Calculations on Sr2ZrTiO6 (space group Fm-3m) (on the lattice of Ba2ZrTiO6) with SCAN yield a mh* (harmonic average over directions) of 1.308 m₀.
Calculations on Y2RhZn (space group P4/mmm) (+1.5% biaxial strain in the (001) plane) with r2SCAN yield a computed band gap of 0.0 eV.
With PBE+D3(BJ), we obtain for V2SSe3 (space group P-3m1) a volume per atom of 19 Å³ per atom.
With MACE-MPA-0 (machine-learned potential), we obtain for Mg2SiO4 (space group P-3m1) a volume per atom of 11 Å³ per atom. When Mg2SiO4 (Pnma) is measured, the volume is 10.37 Å³/atom (295 K, diffraction).
Calculations on hafnium tin oxide (HfSnO4) (space group I4_1/a) (at a pressure of 12 GPa) with MS2 yield a volume per atom of 11 Å³ per atom.
With LDA, we obtain for zinc-blende ZnS (space group F-43m) (uniaxial strain ε = +2% along [111]) an E_strain of 2.582 meV per atom.
Calculations on Pt2Ni2GeSi3 (space group Pm) with PBE yield a formation energy of -0.5 eV per atom.
Calculations on In3GaP4 (space group P-43m) (-3% uniaxial strain along [110]) with PBE0@PBE yield a computed band gap of 1.8 eV. As measured, In0.75Ga0.25P (P63mc) has a band gap of 1.6 eV (nanostructure, 10 K, photoluminescence assigned to band-to-band emission).
With PBE+D3(BJ), we obtain for platinum telluride (PtTe2) (space group P-3m1) a volume per atom of 24 Å³ per atom. When it is measured, the volume is 24.43 Å³/atom (diffraction).
With r2SCAN, we obtain for Sn5C4Ge (space group Imm2) a density ρ of 6.534 g/cm3, a ⟨dNN⟩ of 2.238 angstrom, a cell length a of 3.695 angstrom, a lattice constant b of 18.72 angstrom, a c of 5.249 angstrom and a mean distance between the Sn site and its first-shell neighbors of 2.222 angstrom.
Calculations on Hf2Nb2CrN5 (space group I4/mmm) (+2.4% biaxial strain in the (001) plane) with r2SCAN yield a total magnetic moment per atom of 0.2 μ_B/atom.
With PBE0@PBE, we obtain for HfSSe (space group P2/m) a computed min. direct gap of 2.112 eV.
Calculations on vanadium platinum sulfide (VPtS4) (space group P2/m) with SevenNet-l3i5 (machine-learned potential) (remark: doubtful: it includes the strain energy of another functional's geometry) yield a formation energy of -0.5 eV per atom.
Calculations on copper zinc tin oxide (CuZnSn2O6) (space group R3) with MACE-MPA-0 (machine-learned potential) yield a GH of 48.10 GPa, a polycrystalline Young's modulus (Hill) of 131.9 GPa, a single-crystal elastic constant C11 of 259.2 GPa, a single-crystal elastic constant C12 of 153.3 GPa, a single-crystal elastic constant C13 of 120.5 GPa and a single-crystal elastic constant C33 of 232.7 GPa.
With PBEsol, we obtain for Ge6STe5 (space group P1) a volume per atom of 25 Å³ per atom.
Calculations on the Mn-Pt-Co-Pd compound MnPtCoPd (space group P4mm) with r2SCAN (remark: not the ground state; doubtful: it includes the strain energy of another functional's geometry) yield a formation energy of -0.3 eV per atom.
Calculations on H12CuGeN2O6 (space group P-1) (in the H12CuSnN2O6 lattice) with HSE06 yield a largest atomic spin magnetic moment of 0.707 Bohr magnetons.
Calculations on rock-salt VC (space group Fm-3m) with r2SCAN yield a volume per atom of 9 Å³ per atom. As measured, it has a volume of 9.14 Å³/atom (diffraction).
Calculations on cubic perovskite BaRuO3 with PBEsol yield a total magnetic moment per atom of 0.2 μ_B/atom. In the lab, BaRuO3 (Pm-3m) shows a saturation moment per atom of 0.16 μB (3C cubic perovskite).
Calculations on the In-Al compound In2Al (space group I4/mmm) with PET-OMat-S (machine-learned potential) yield a volume per atom of 24 Å³ per atom.
With r2SCAN, we obtain for tantalum niobium phosphide (TaNb3P4) (space group C2) (uniaxially strained by +2.25% along [100], zero transverse strain) a ⟨dNN⟩ of 2.540 angstrom, a shortest Nb–neighbor distance in the first coordination shell of 2.540 angstrom and a longest center-to-vertex distance in the Nb coordination polyhedron of 2.591 angstrom.
With r2SCAN, we obtain for the Cs-Ba compound CsBa2 (space group P6_3/mmc) (in the CsK2 lattice) a near-Fermi-level density of states (DOS, window half-width ≈ 0.4 eV) of 1.469 states/eV per atom.
With PBE, we obtain for 4H-SrMnO3 (-1.5% isotropic strain within the (0001) plane) (remark: not the ground state) a largest atomic spin magnetic moment of 2.664 Bohr magnetons, an E_strain of 4.921 meV per atom and an average in-plane stress (tensile positive) of -4.214 GPa. Measurements on unstrained SrMnO3 (Pm-3m) find an ordered moment of 2.6 μB (for Mn, 77 K, neutron diffraction).
With LDA, we obtain for CuAlCl2Br2 (space group Cm) (uniaxial strain ε = +2% along [010]) an effective mass of electrons of 0.37 m₀.
With PBE, we obtain for the Hf-Fe compound HfFe2 (space group Fd-3m) a total magnetic moment per atom of 1.1 μ_B/atom. As measured, it has a net moment of 1.12 μB/atom (at 4.2 K).
Calculations on lithium lanthanum titanium oxide (LiLaTiO4) (space group P4/nmm) (-0.75% isotropic strain within the (001) plane) with PET-OMAD-S (machine-learned potential) (remark: doubtful: it relaxed to a cell whose proportions differ from the given one's by over 8%) yield an E_strain of 1.249 meV per atom and an average in-plane stress (tensile positive) of -2.099 GPa.
With MACE-MPA-0 (machine-learned potential), we obtain for platinum palladium nickel germanide (PtPdNi2Ge4) (space group Pm) (uniaxial strain ε = -3% along [001]) an E_strain of 3.783 meV per atom and an applied uniaxial stress (σ > 0 for tension) of -2.590 GPa.
Calculations on a two-dimensional (2D) nanosheet of hafnium vanadium selenide (HfVSe4) (under an in-plane biaxial strain of +1%) with LDA yield a total magnetic moment per atom of 0.2 μ_B/atom.
Calculations on B3N2P (space group Cm) (+1.2% uniaxial strain along [010]) with MACE-MPA-0+D3(BJ) (machine-learned potential) (remark: doubtful: it relaxed to a cell whose proportions differ from the given one's by over 8%) yield an E_strain of 0.901 meV per atom and an applied uniaxial stress (σ > 0 for tension) of 3.203 GPa.
Calculations on Sn2CGe (space group P-4m2) with PET-OMAD-S (machine-learned potential) yield a lowest ω_opt(Γ) (< 0 if imaginary) of 36.70 cm⁻¹.
With PBEsol, we obtain for Sc3BSn (space group Pm-3m) (on the lattice of Sc3BPb) a vL (polycrystal) of 6.335 km/s, a speed of sound (shear waves, polycrystal) of 3.998 km/s and a θD from elastic constants of 483.7 K.
With r2SCAN, we obtain for titanium germanide (TiGe) (space group P6_3/mmc) a volume per atom of 21 Å³ per atom.